First-principles data

When BiRbS2 [C2/c, No. 15] is calculated with DD-r2SCANH with spin-orbit coupling, the DD-r2SCANH minimum direct gap minus fundamental gap is 0.00 eV.
Experiment gives HfCaO3 (Pnma) a formation enthalpy of -425.1 kcal/mol, or -3.687 eV/atom (298 K). We ran DFT (r2SCAN) on perovskite HfCaO3 and found that its E_f is -3.65 eV per atom.
When TaTlS3 [Pnma, No. 62] is calculated with DFT (r2SCAN), the E_f is -0.96 eV per atom.
Experimentally, TaS2 (P63/mmc) has a plasma energy of 2.98 eV (roughly, in the basal plane, from the integrated optical conductivity, on a single crystal). We ran a sum over the Fermi surface (r2SCAN on LDA's structure, without spin-orbit coupling) on TaS2 [P63/mmc, No. 194] and found that its direction-averaged plasma frequency is 3.32 eV, its minimum plasma frequency over all directions is 1.72 eV, its max. eigenvalue of the ω_p tensor is 3.88 eV, its rms Fermi velocity is 3.27 10⁵ m/s, its resistivity × mean free path (ρλ) is 15.0 10⁻¹⁶ Ω m² and its best-axis ρλ product is 10.9 10⁻¹⁶ Ω m².
When Tl5CaO2 [R-3m, No. 166] is calculated with r2SCAN, from the Fermi surface, the direction-averaged plasma frequency is 4.86 eV.
As measured, Fe2Y (Fd-3m) has an ordered moment of 1.77 μB (cubic, for Fe, from net magnetization and neutron Y moment) and a saturation moment per atom of 0.967 μB (0 K). We ran DFT (r2SCAN) on cubic Laves phase Fe2Y and found that its maximum local magnetic moment is 2.58 Bohr magnetons, its μ_0M_s is 0.86 T, its absolute value of the spin polarization at E_F is 75 % and its energy advantage of parallel spin alignment over the best alternative arrangement is 54 meV per magnetic atom.
When Na6OSe2 [I4/mmm, No. 139] is calculated with HSE06+D3, the volume per atom is 19.2 A^3/atom.
When YPrCl6 [P-6, No. 174] is calculated with r2SCAN+rVV10 (remark: 4f moments left out), the magnetic moment per atom is 0.00 μ_B/atom.
When ordered GeTe0.5Se0.5 [R3m, No. 160] is calculated with r2SCAN+rVV10, the volume per atom is 26.1 A^3/atom.
When KBSe2 [C2/c, No. 15] is calculated with r2SCAN+rVV10, the lowest optic-mode frequency ω_opt,min is 9 cm^-1, the top of the phonon spectrum at Γ with the LO–TO correction applied is 699 cm^-1 and the vibrational frequency of potassium moving in phase with its own copies is 100 cm^-1.
When KAsO2 [Pbcm, No. 57] is calculated with DFT (r2SCAN), the density ρ is 3.37 g/cc and the cohesive energy (E_coh) is 4.02 eV per atom.
We ran DFT-PBEsol on RhNiH2 [R-3m, No. 166] and found that its calculated band-gap energy is 0.00 eV.